Computed values

- CaCoNiSi2 (space group P42/mmc): DFT (PBEsol) density of states within about 0.2 eV of the Fermi level 0.701 states/eV per atom, shear modulus (Hill average) 65.60 GPa, Young's modulus (Hill average) 166.3 GPa, elastic constant C11 204.8 GPa, elastic constant C12 59.62 GPa, elastic constant C13 87.00 GPa
- SnO (space group Cmce, #64): mBEEF hole mass (harmonic mean over directions) 0.789 m_e
- Mg₂ZrCu (space group I4/mmm, #139): DFT-LDA (remark: doubtful: it includes the strain energy of another functional's geometry) energy of formation -0.08 eV per atom
- FrKMnF5 (space group Pmmm): DFT (PBEsol) volume 19.5 Å³ per atom
- AsS₂ (space group C2/m, #12), +1% uniaxial strain along [010]: rev-vdW-DF2 uniaxial stress, positive in tension 0.718 GPa
- Mg4AuCu2Ga (space group R-3m): DFT (PBEsol) bulk modulus 74 GPa
- ZrRuCoGa (space group F4̄3m, #216): r²SCAN-L volume 14.6 Å³ per atom
- SnMoS₂Te₂ (space group P6̄m2, #187): rev-vdW-DF2 energy of formation -0.26 eV per atom
- La₄AgZn₂Al (space group C2, #5): HSE12s density of states within about 0.4 eV of the Fermi level 0.771 states/eV per atom
- ZrPdPb (space group F4̄3m, #216), on the lattice of TiPdPb: GW (G0W0 from LDA) theoretical smallest direct gap 1.372 eV
- C18H18Cl2N2O2 (space group P-1), -3% biaxial strain in the (010) plane: rVV10 theoretical band gap 2.77 eV
- Cu₂SO₃ (space group P2₁/c, #14), -0.8% biaxial strain in the (010) plane: r2SCAN meta-GGA theoretical band gap 1.93 eV
- ScMn₂ (space group Fd3̄m, #227): PET-OMat-S (machine-learned potential) lowest optical phonon at the zone centre (negative if imaginary) 135.1 cm⁻¹
- BaPbTa₂O₆ (space group P4/mmm, #123), +2% biaxial strain in the (001) plane: r2SCAN meta-GGA strain normal to the (001) plane -1.178 %
- K3NaAu2As2 (space group Pm), at 4 GPa: HSE06 hybrid DFT longest distance from As to its first shell of neighbours 2.491 Å, change in volume -11.93 %
- rock-salt SnTe, -0.8% uniaxial strain along [001]: PET-MAD-S 1.6 (machine-learned potential) volume 32.4 Å³ per atom [expt.: unstrained SnTe (Fm-3m): volume 31.11 Å³/atom (diffraction)]